Measurements on Ni (bcc, Im-3m) find a = 2.82 Å (film, for GaAs(001), epitaxial on GaAs(001), grown at 170 K). Measurements on Ni (cubic, Fm-3m) find a density of 8.9 g/cm³ (293 K).
Task: estimate the GGA-PBE result for Ni in Im-3m.
Answer: density 8.892 g/cm³, nearest-neighbor distance averaged over all atoms 2.424 Å, unit-cell parameter a 2.799 Å and ⟨d_NN⟩ (Ni site, 8-fold coordination) 2.424 Å

Task: estimate the GGA-PBEsol result for CdHgTe2 in P-4m2 (remark: doubtful).
Answer: elastic constant C44 17.89 GPa, ν (Hill average) 0.364, speed of sound (longitudinal, polycrystalline) 2.918 km s⁻¹, aggregate shear-wave velocity V_S 1.349 km s⁻¹ and elastic Debye temperature θ_D 139.1 K

Experiment gives unstrained Ag2SO4 (Fddd) a volume of 13.40 Å³/atom (diffraction).
Q: What does r2SCAN meta-GGA give for orthorhombic Ag2SO4 in Fddd (-1% biaxial strain in the (100) plane)?
A: The cell volume per atom is 13.6 Å^3/atom.

Task: estimate the PBE+U result for Li3TlV2O6 in Pc, No. 7.
Answer: unit-cell parameter a 5.663 Å, b lattice parameter 10.07 Å, cell length c 5.404 Å and β (conventional cell) 96.80 degrees

Q: What does GGA-PBE give for Cs4PbSnSe6 in Cm, No. 8 (ε_biax = +3% in the (001) plane)?
A: The unit-cell parameter a is 15.77 Å, the b lattice parameter is 7.882 Å, the cell length c is 10.91 Å, the density is 4.069 g/cm³, the nearest-neighbor distance averaged over all atoms is 2.951 Å and the d_min(Cs–first shell) is 3.663 Å.

Q: What does GGA-PBE give for FeCo7 in P4/mmm, No. 123 (under +1.12% shear between [110] and [001])?
A: The calculated energy band gap is 0.00 eV.

Q: What does PET-OMat-S (machine-learned potential) give for ReMnAl2Pb2 in P-4m2 (remark: without LO-TO splitting)?
A: The maximum zone-center phonon frequency (no LO-TO splitting) is 302 cm-1.

Q: What does Tersoff (force field) give for silicon dioxide in P6222, No. 180 (under +1.2% shear between [0001] and [11-20])?
A: The strain-induced change in total energy is -0.195 meV/atom and the τ_shear is -0.251 GPa.

Task: estimate the GGA-PBE result for Ti3SiO8 in C2/m, No. 12 (ε_biax = +1.6% in the (001) plane).
Answer: cell volume per atom 10.1 Å^3/atom

Q: What does PET-OMat-S (machine-learned potential) give for Fe4B3 in C2/c (remark: without LO-TO splitting)?
A: The maximum zone-center phonon frequency (no LO-TO splitting) is 745 cm-1.

Task: estimate the GGA-PBEsol result for TiTaSi4 in C2/m, No. 12 (ε_biax = +0.5% in the (001) plane).
Answer: longest Ti bond length in the first coordination shell 2.848 Å and perpendicular strain ε_⊥ along the (001) normal -0.384 %

Q: What does GGA-PBE give for Ba2YTaS6 in Fm-3m, No. 225 (at a pressure of 4 GPa)?
A: The cell volume per atom is 24.8 Å^3/atom.

Task: estimate the GGA-PBE result for Mg3ZnO4 in P3m1.
Answer: calculated energy band gap 2.08 eV

Q: What does r2SCAN+D3(BJ) give for As2AlB3N6 in P3m1, No. 156?
A: The density is 3.797 g/cm³, the nearest-neighbor distance averaged over all atoms is 1.756 Å, the unit-cell parameter a is 2.647 Å, the cell length c is 21.14 Å and the mean first-shell distance ⟨R⟩ for the As site is 2.145 Å.

In the lab, GaTe0.5Se0.5 (alloy, monoclinic, C2/m) shows a band gap of 1.8 eV (nanostructure, photoluminescence).
Task: estimate the HSE06 hybrid DFT result for Ga2TeSe in P-6m2, No. 187 (uniaxial [11-20] strain of +2%, laterally clamped).
Answer: calculated minimum direct band gap 0.706 eV

Task: estimate the GGA-PBEsol result for GeSi3O8 in P2/m, No. 10 (+2% [100] uniaxial strain).
Answer: strain-induced change in total energy 2.648 meV/atom and axial stress under uniaxial loading (tensile positive) 5.467 GPa

Task: estimate the GGA-PBE result for HfGe2SnO8 in P-4m2, No. 115.
Answer: formation energy per atom -1.85 eV atom⁻¹

In the lab, InSbSe3 (α, orthorhombic) at ambient pressure shows a density of 6.11 g/cm³ (calculated from lattice parameters).
Task: estimate the GGA-PBEsol result for InSbSe3 in R3m (at 4 GPa).
Answer: unit-cell parameter a 3.971 Å, cell length c 25.13 Å, density 6.872 g/cm³, nearest-neighbor distance averaged over all atoms 2.741 Å, d_min(Se–first shell) 2.706 Å and longest Se bond length in the first coordination shell 2.933 Å

Task: estimate the revPBE result for HfZrN2 in P4/mmm, No. 123.
Answer: formation energy per atom -1.80 eV atom⁻¹

Q: What does PBE+D3(BJ) give for a 2D sheet of GeSSe (under an in-plane biaxial strain of +1.5%)?
A: The strain-induced change in total energy is 4.962 meV/atom and the average in-plane stress (tensile positive) is 1.485 N/m.

Task: estimate the DFT-LDA result for a 2D sheet of gallium.
Answer: calculated energy band gap 0.00 eV

Task: estimate the GGA-PBE result for TaMo7 in P2/m, No. 10.
Answer: density 11.04 g/cm³, nearest-neighbor distance averaged over all atoms 2.727 Å, unit-cell parameter a 2.763 Å, b lattice parameter 8.969 Å, cell length c 5.258 Å and β (conventional cell) 100.0 degrees

Task: estimate the r2SCAN meta-GGA result for Nd2MnO4 in I4/mmm, No. 139.
Answer: net spin moment 1.55 Bohr magnetons per atom

Task: estimate the PET-OMAD-S (machine-learned potential) result for In6P3As2Sb in P-4m2.
Answer: elastic constant C44 33.85 GPa

Task: estimate the PET-OMAD-S (machine-learned potential) result for Hf4TiN5 in C2/m (+4.5% shear strain between [010] and [001]).
Answer: strain-induced change in total energy 13.86 meV/atom and τ_shear 8.870 GPa

Task: estimate the GGA-PBEsol result for TaNbAl6 in Cmmm (-2.25% biaxial strain in the (010) plane) (remark: without LO-TO splitting).
Answer: maximum zone-center phonon frequency (no LO-TO splitting) 433 cm-1

Task: estimate the DFT-LDA result for Ge3SiO8 in P2/m, No. 10 (ε_biax = +2% in the (100) plane, all other strains zero).
Answer: average electron effective mass 0.25 mₑ

Task: estimate the GGA-PBE result for AlB3N4 in R3m, No. 160 (at a pressure of 3 GPa).
Answer: cell volume per atom 7.0 Å^3/atom

Q: What does GFN1-xTB (tight binding) give for PbSi4C5 in R3m?
A: The harmonic mean of the directional hole effective masses is 1.483 mₑ.

Task: estimate the GGA-PBE result for LaGaTe2H2 in Pmm2, No. 25 (remark: doubtful: it includes the strain energy of another functional's geometry).
Answer: formation energy per atom -0.34 eV atom⁻¹

Task: estimate the PET-OMat-S (machine-learned potential) result for Ga3B2N5 in I-4m2.
Answer: bulk elastic modulus 225 GPa

In experiments on BN (hexagonal (h-BN), P63/mmc), the smallest direct gap is 6.45 eV (film, doped, 300 K, photocurrent excitation spectroscopy).
Task: estimate the HSE06@PBE result for h-BN in P63/mmc (-2% biaxial strain in the (0001) plane).
Answer: calculated minimum direct band gap 5.013 eV